KNbO3 [Pm-3m] by GW (G0W0@PBEsol) → calculated smallest direct gap 3.297 eV
Rh2O3(II)-type In2O3 by SevenNet-0 (machine-learned potential) → energy relative to the Pnma structure -159.6 meV/atom
Al2InAs3 [C222], uniaxial [010] strain of +1.6%, laterally clamped by HSE06@PBE → calculated band gap 1.67 eV
rock-salt VC [Fm-3m] by DFT (PBEsol) → density 5.998 g/cm³, mean distance to the nearest neighbour 2.058 Å, lattice constant a 4.116 Å, mean distance from the V site to its 6 nearest neighbours 2.058 Å; vs experiment: density 5.77 g/cm³ (face-centred cubic), a = 4.17 Å (B1)
klockmannite CuSe by rev-vdW-DF2 → formation energy -0.11 eV/atom; vs experiment: formation enthalpy -39.5 kJ/mol (298 K)
hexagonal GaP by SCAN → calculated band gap 1.70 eV; vs experiment: GaP (P63mc): band gap 2.19 eV (nanostructure, film, 10 K, photoluminescence excitation)
SnSiGe2 [P3m1], +3% uniaxial strain along [11-20], other dimensions held by DFT-LDA → mean distance to the nearest neighbour 2.469 Å, shortest distance from Si to its first shell of neighbours 2.412 Å, longest distance from Si to its first shell of neighbours 2.564 Å
InYN2 [P4/nmm] by DFT (PBE) → lattice constant a 3.443 Å, lattice constant c 9.418 Å, density 6.891 g/cm³, mean distance to the nearest neighbour 2.307 Å, shortest distance from N to its first shell of neighbours 2.244 Å, longest distance from N to its first shell of neighbours 2.436 Å
layered α-AlLiO2, +0.5% isotropic strain within the (11-20) plane by DFT (PBEsol) → volume 8.2 Å³/atom; vs experiment: unstrained AlLiO2 (P41212): volume 10.43 Å³/atom (345 K, diffraction)
NiPtSi2 [Pmn21], +1.6% isotropic strain within the (100) plane by MACE-MPA-0 (machine-learned potential) → volume 13.9 Å³/atom
PdCoMn2 [P4/mmm], uniaxial [001] strain of +2%, laterally clamped by DFT (PBEsol) → net magnetic moment 2.26 μB/atom
SnPtS4, sheet by HSE06@PBE → calculated smallest direct gap 2.629 eV